Computed values

Crystal & Symmetry & Method & Volume [Å³ per atom] & experimental value \\
\hline
Bi1 O4 P1 & #63 & PET-MAD-S 1.6 (machine-learned potential) & 13 & Bi1 O4 P1 (P21/m): volume 13.44 Å³/atom (diffraction) \\